Calculated properties

Compound, Symmetry, System, Theory, Remark, Result, experiment
Ni8CrNb15O48, "P1, triclinic", -, r²SCAN+U, -, shear modulus 74 GPa; Young's modulus 191 GPa, -
Ca9Ge2S8, "P2, monoclinic", -, r2SCAN meta-GGA, -, density 2.72 g/cm³; energy above competing phases 109 meV/atom; cohesive energy 4.69 eV/atom, -
ordered Mg0.625Zn0.375O, "P4/mmm, tetragonal", -, r2SCAN meta-GGA, -, "mean linear thermal expansion at 300 K in the full quasi-harmonic approximation by r2SCAN 11.9 10⁻⁶/K; share of the positive part of the expansion at 300 K that modes with a negative Grüneisen parameter cancel, by r2SCAN 0.00 %", -
PtSi (platinum monosilicide), "I4/mcm, tetragonal", -, r2SCAN meta-GGA, -, energy of formation -0.41 eV per atom, PtSi (Pnma): formation enthalpy = -0.62 eV/atom (298.15 K)
AgTcO3, "R-3c, rhombohedral", -, r2SCAN meta-GGA, -, net moment 0.00 μB per atom, -
LaHfTaO6, Pna21, -, HSE06 hybrid DFT, -, net moment 0.00 μB per atom, -
YAl3S6, "R3, rhombohedral", -, r²SCANh, -, calculated least direct gap 3.48 eV; calculated band gap with spin-orbit coupling 3.19 eV; density 3.15 g/cm³; energy above competing phases 117 meV/atom, -
GaAl2N3, "P61, hexagonal", -, r2SCAN meta-GGA, -, net moment 0.00 μB per atom, -
Cd6Te5S, "P3m1, trigonal", -, DD-r²SCANH with spin-orbit coupling, -, calculated band gap 1.17 eV, -
Nb15VMn15Si(20-25) slab, "R3m, rhombohedral", no spin, r2SCAN meta-GGA, -, surface energy 2.98 J/m², -
Na5Mg10In4GaTe20, "P21, monoclinic", -, "the study of doping limits (r²SCAN+rVV10, against HSE06's band edges)", -, n-type doping limit below the conduction-band bottom 1.03 eV; p-type doping limit above the valence-band top 1.12 eV; lower doping limit 1.03 eV, -
Ba2HoGaSe5, "P-1, triclinic", -, HSE06 hybrid DFT, 4f moments left out, net moment 0.00 μB per atom, -
Mg11Zn4InS16, "I-42m, tetragonal", -, r2SCAN meta-GGA, -, largest atomic moment 0.21 μB; magnetisation 0.00 T; lead of parallel spins over the best other order -3 meV per magnetic atom, -
Mg9Sb2AsN3, P-3m1, -, r²SCAN+rVV10, -, net moment 0.00 μB per atom, -
Mg2FeTi3N6(30-1) slab, "C2/m, monoclinic", slab: large, r2SCAN meta-GGA, -, adsorption energy of H by r2SCAN -0.44 eV; adsorption energy of OH by r2SCAN -0.40 eV; adsorption energy of H less that of OH by r2SCAN -0.04 eV, -
Zr30BeIn4CBi18(10-12) slab, "P31m, trigonal", -, r2SCAN meta-GGA, -, surface energy 1.20 J/m², -
CaY8MgSi6O26, "P3, trigonal", -, G0W0@r²SCAN, -, calculated band gap by G0W0 7.11 eV, -
KCrP, P4/nmm, compare: mixture, PBEsol against the same mixture relaxed again, -, energy in PBEsol above the mixture of its competing phases -30 meV per atom, -
SrV2F12, C2/c, no spin, r²SCAN+U+rVV10, -, volume 13.1 Å³ per atom, -
CaGe4O9, "C2, monoclinic", -, r2SCAN meta-GGA, -, volume 12.2 Å³ per atom, -
HfGe4O10, "Pbcn, orthorhombic", -, HSE06 hybrid DFT, -, calculated band gap 4.23 eV, -
ordered IrAs0.5P1.5, "P21, monoclinic", -, r²SCAN+rVV10, -, calculated least direct gap 1.64 eV, -
Ni6SiTe2, "I4mm, tetragonal", -, r²SCAN+rVV10, -, energy of formation -0.26 eV per atom, -
Heusler Co2MnSn, -, -, r2SCAN meta-GGA, -, density 9.19 g/cm³; energy above competing phases -19 meV/atom; cohesive energy 4.12 eV/atom; states at Fermi level 0.38 per eV per atom, -